Calculated properties

AlY<sub>3</sub>N<sub>4</sub> in R-3m, #166 (on the lattice of Y3ScN4) was studied in DFT-PBE, where its calculated minimum direct energy gap equals 1.269 eV.
NaCl-type AlSb was studied in DFT-PBE, where its DOS near E<sub>F</sub> (about ±0.2 eV) equals 0.585 states/eV per atom, its Fermi-surface average of v<sub>F</sub> equals 8.764 10⁵ m/s and its E − E<sub>ZB</sub> equals 215.8 meV per atom.
Within DFT-PBEsol, RuNiAl2 in Cmmm (+3% uniaxial strain along [100]) is found to have a unit-cell parameter a of 5.910 Å, a unit-cell parameter b of 11.48 Å, a unit-cell edge length c of 2.995 Å, a ρ of 6.984 g cm⁻³, an average nearest-neighbour interatomic distance of 2.518 Å and a minimum first-shell distance around Ni of 2.519 Å.
Zr<sub>2</sub>Br<sub>5</sub>Cl<sub>3</sub> in P1, #1 (+2.4% biaxial strain in the (010) plane, other dimensions held) was studied in GLLB-SC (remark: doubtful), where its electron effective mass equals 4.18 m_0.
Sn<sub>4</sub>PbS<sub>5</sub> in I4/mmm, #139 was studied in DFT-PBEsol (remark: without LO-TO splitting), where its highest optical phonon frequency at Γ equals 219 cm^-1.
Cu<sub>2</sub>AgI<sub>3</sub> in I-4m2, #119 was studied in GFN1-xTB (tight binding), where its electron effective mass equals 0.22 m_0.
FeHgO<sub>2</sub> in Fddd, #70 was studied in PBE+U, where its average volume per atom equals 13.0 Å3/atom.
Within DFT-r2SCAN, KBBF (KBe2BO3F2) in R32 is found to have a hole effective mass m<sub>h</sub>* harmonically averaged over directions of 2.525 m_0.
Within DFT-PBE, Ga<sub>2</sub>CaP<sub>2</sub> in P6<sub>3</sub>/mmc, #194 is found to have a unit-cell parameter a of 3.869 Å, a unit-cell edge length c of 16.54 Å, a ρ of 3.741 g cm⁻³ and an average nearest-neighbour interatomic distance of 2.544 Å. When Ga2CaP2 (P63/mmc) is measured, a = 3.824, c = 16.393 Å (hexagonal, single crystal, 200 K) and the density is 3.853 g/cm³ (hexagonal, single crystal, 200 K, X-ray density).
Within DFT-PBE, Sn2Si in P3m1 is found to have a bulk elastic modulus of 47 GPa.
Within DFT (LDA), 2H-WSe<sub>2</sub> in P6<sub>3</sub>/mmc, #194 is found to have an average volume per atom of 19.6 Å3/atom. As measured, WSe2 (P63/mmc) has a volume of 20.15 Å³/atom (diffraction).
Within DFT-PBEsol, Cd2Mg2S3Se in Cm is found to have a ρ of 3.794 g cm⁻³, an average nearest-neighbour interatomic distance of 2.482 Å, a unit-cell parameter a of 15.11 Å, a unit-cell parameter b of 4.127 Å, a unit-cell edge length c of 7.149 Å and a conventional unit-cell parameter β of 118.2 deg.
Within DFT-PBEsol, ZnCd<sub>2</sub>Se<sub>3</sub> in P3m1, #156 is found to have a modulus of rigidity (Hill average) of 18.13 GPa, a Young's modulus E in the Hill approximation of 49.05 GPa, a C<sub>11</sub> of 82.09 GPa, a C<sub>12</sub> of 41.33 GPa and a C<sub>13</sub> of 39.12 GPa.
Within DFT-PBEsol, Zn<sub>2</sub>MgTe<sub>3</sub> in Cm, #8 (+2% uniaxial strain along [100]) is found to have a softest optical mode frequency at q = 0 (negative if unstable) of 37.39 cm^-1.
Within HSE06@PBE, HgZn5Te6 in Cm (-1% biaxial strain in the (100) plane) is found to have a calculated minimum direct energy gap of 1.673 eV.
Within DFT-PBE, AlScO<sub>3</sub> in R32, #155 (-1.2% uniaxial strain along [0001]) (remark: doubtful) is found to have an electron effective mass of 1.87 m_0.
GaLiSe<sub>2</sub> in Ima2, #46 was studied in PBEsol+D3(BJ) (remark: doubtful: it includes the strain energy of another functional's geometry), where its ΔE vs. R3m order equals -38.72 meV per atom.
Ge<sub>3</sub>Si<sub>5</sub> in Pmm2, #25 (+3% biaxial strain in the (001) plane) was studied in Tersoff (force field), where its average volume per atom equals 21.6 Å3/atom.
AlGaO<sub>3</sub> in Pm-3m, #221 was studied in MACE-MPA-0 (machine-learned potential), where its modulus of rigidity (Hill average) equals 72.25 GPa, its Young's modulus E in the Hill approximation equals 187.0 GPa, its C<sub>11</sub> equals 265.4 GPa, its C<sub>12</sub> equals 94.10 GPa, its C<sub>44</sub> equals 64.48 GPa and its ν<sub>VRH</sub> equals 0.294.
Al<sub>2</sub>In<sub>3</sub>BN<sub>6</sub> in P31m, #157 (+0.5% uniaxial strain along [0001]) was studied in DFT-PBE (remark: doubtful), where its static dielectric constant κ equals 13.9.
TlLaMg in P-62m, #189 was studied in PET-OMAD-S (machine-learned potential), where its average volume per atom equals 27.3 Å3/atom. Experimentally, it has a volume of 28.07 Å³/atom (diffraction).
Cd2AsBr in P3m1 was studied in SevenNet-0 (machine-learned potential), where its bulk elastic modulus equals 14 GPa.
Within DFT-PBE, InMnO<sub>3</sub> in R3m, #160 (remark: not the ground state) is found to have a DOS near E<sub>F</sub> (about ±0.2 eV) of 0.155 states/eV per atom, a DOS spin polarization near E<sub>F</sub> of 67.24 % and a largest local magnetic moment (spin contribution) of 3.697 Bohr magnetons. Experimentally, InMnO3 (hexagonal manganite, P63cm) has an ordered moment of 3.25 μB (for Mn, 1.5 K, neutron powder diffraction).
alpha-WO<sub>3</sub> in P4/nmm, #129 was studied in PET-OMAD-S (machine-learned potential), where its C<sub>44</sub> equals 58.01 GPa, its ν<sub>VRH</sub> equals 0.269, its v<sub>L</sub> (polycrystal) equals 6.580 km/s, its transverse acoustic velocity v<sub>T</sub> in polycrystalline form equals 3.702 km/s and its Debye temperature Θ<sub>D</sub> from the average sound velocity equals 509.9 K. Experimentally, WO3 (phase not stated) has a Debye temperature of 380 K (1 to 55 K, calorimetric, heat capacity).